Computed values

We ran PBEsol on layered TiLiO2 and found that its density of states within about 0.2 eV of the Fermi level is 0.393 states/eV per atom and its mean Fermi velocity is 3.894 10⁵ m/s. We ran r²SCAN+rVV10 on GeBi2As2I2 (space group R-3m) and found that its volume is 30 Å³/atom. We ran rev-vdW-DF2 on Sn4Pt (space group Ccce) (+1.5% (001) biaxial strain, out-of-plane dimension fixed) and found that its density of states within about 0.2 eV of the Fermi level is 0.367 states/eV per atom and its mean in-plane stress, positive in tension is 2.057 GPa. When GaScAlN3 (space group Imm2) is calculated with PET-OMat-S+D3(BJ) (machine-learned potential), the energy of formation is -1.2 eV/atom. When TiWO5 (space group I4mm) (at 12 GPa) is calculated with PBEsol, the volume is 16 Å³/atom. We ran rVV10 on InB3N2As2 (space group Pmm2) and found that its energy of formation is 0.4 eV/atom. We ran PBE on In4PAs2Sb (space group R3m) (ε_biax = -1.5% in the (0001) plane) and found that its lattice constant a is 4.346 Å, its lattice constant c is 43.73 Å, its density is 5.304 g/cm³, its mean distance to the nearest neighbour is 2.653 Å, its shortest distance from P to its first shell of neighbours is 2.573 Å and its longest distance from P to its first shell of neighbours is 2.632 Å. We ran PBEsol on SnZrPb2O6 (space group P4/mmm) (at 16 gigapascals) and found that its calculated band gap is 2.4 eV. We ran rev-vdW-DF2 on PbMgS2 (space group R3m) (at 3 GPa) (remark: doubtful) and found that its hole mass (harmonic mean over directions) is 0.677 m_e. When an ultrathin sheet of Ga2TeSe (+1% in-plane uniaxial strain perpendicular to the shortest lattice vector) is calculated with PBEsol (remark: without LO-TO splitting), the top optical phonon is 295 cm-1. We ran HSE06@PBE on NbTaK2O6 (space group P4/mmm) and found that its calculated band gap is 3.4 eV. In the lab, KTa0.5Nb0.5O3 (alloy) shows a band gap of 3.6 eV. We ran PBEsol on 2H-copper(I) gallium oxide (space group P6_3/mmc) (remark: doubtful) and found that its hole mass (harmonic mean over directions) is 3.113 m_e. When rock-salt CaO (space group Fm-3m) is calculated with optB88-vdW, the volume is 14 Å³/atom. In experiments on it, the volume is 13.95 Å³/atom (298 K, diffraction). When Ga2PtLi (space group Fm-3m) is calculated with PBE, the volume is 15 Å³/atom. In the lab, it shows a volume of 13.87 Å³/atom (diffraction). We ran PBEsol on an ultrathin sheet of Sn2Si2S4TeSe3 (remark: doubtful) and found that its work function is 5.2 eV. We ran PBEsol on Fe2P-type barium dichloride (under uniaxial strain of -3% in the [0001] direction) and found that its calculated smallest direct gap is 4.206 eV. We ran EAM (force field) on Al7CoTi4 (space group Imm2) (ε_biax = -3% in the (001) plane) and found that its volume is 16 Å³/atom. We ran PBEsol on WC-type vanadium(IV) carbide and found that its density of states within about 0.2 eV of the Fermi level is 0.880 states/eV per atom, its mean Fermi velocity is 2.580 10⁵ m/s, its spin polarisation near the Fermi level is -10.78 % and its largest spin moment on one atom is 0.474 μB. When FeInO3 (space group P6_3/mmc) (ε_biax = -2% in the (0001) plane) is calculated with PBEsol, the density of states within about 0.2 eV of the Fermi level is 0.646 states/eV per atom, the spin polarisation near the Fermi level is -82.38 %, the largest spin moment on one atom is 2.294 μB, the energy relative to the unstrained cell is 9.016 meV/atom and the mean in-plane stress, positive in tension is -6.144 GPa. We ran LDA on WSe3 (tungsten triselenide) (space group P4/nmm) and found that its volume is 32 Å³/atom. We ran r2SCAN on Al2TiLa3O9 (space group Cmmm) (ε_biax = -0.8% in the (001) plane) and found that its lattice constant a is 5.365 Å, its lattice constant b is 16.14 Å, its lattice constant c is 3.889 Å, its density is 6.535 g/cm³, its mean distance to the nearest neighbour is 2.033 Å and its shortest distance from Ti to its first shell of neighbours is 1.944 Å. When alpha-quartz SiO2 (space group P3221) (at 6 GPa) is calculated with r2SCAN, the mean electron mass is 0.47 m_e. When SiO2 (amorphous) is measured, the electron mass is 0.5 m_e (film, tunnelling effective mass, thermally grown thin oxide, Fowler-Nordheim tunnelling). When a sheet of MoS2 is calculated with HSE06@PBE, the calculated band gap is 2.3 eV. When GaBP2 (space group P3m1) (under uniaxial strain of +1% in the [0001] direction) is calculated with PBE, the lowest optical phonon at the zone centre (negative if imaginary) is 123.0 cm⁻¹.